rVV10 run on NaYbS₂ (space group R3̄m) finished: net moment = 0.19 μB per atom [lab value: saturation moment per atom 0.4 μB (in a saturating field, in the basal plane, high-field magnetization)]
LAK run on hexagonal Mn₅Si₃ (space group P6₃/mcm) finished: net moment = 1.85 μB per atom
r²SCANh run on calcite-type manganese(II) carbonate (remark: in its own antiferromagnetic order) finished: net moment = 0.00 μB per atom
B3LYP run on dhcp lanthanum metal finished: net moment = 0.00 μB per atom
B3LYP run on L12 HfRh₃ finished: net moment = 0.00 μB per atom
revPBE run on Eu₂O₂(SO₄) (europium oxysulfate) (space group C2/c) finished: net moment = 1.33 μB per atom
optB88-vdW run on δ-molybdenum mononitride (space group P6₃mc) finished: net moment = 0.00 μB per atom
HSE06 run on D88 pentatitanium trisilicide finished: net moment = 0.00 μB per atom
BEEF-vdW run on Ca2CuO3 (space group Immm) (remark: in its own antiferromagnetic order) finished: net moment = 0.00 μB per atom
vdW-DF2 run on Nd3Te4 (space group I-43d) (remark: 4f moments left out) finished: net moment = 0.00 μB per atom
HSE06 run on GdPt (space group Pnma) finished: net moment = 3.58 μB per atom [lab value: saturation moment per atom 3.35 μB (polycrystal, 4.2 K, spontaneous magnetization)]
OFR2 run on MnP-type chromium monoarsenide (remark: in its own antiferromagnetic order) finished: net moment = 0.00 μB per atom [lab value: CrAs (zincblende, F-43m): saturation moment per atom 1.5 μB (film, 300 K, epitaxial on GaAs(001), field in plane, SQUID magnetometry)]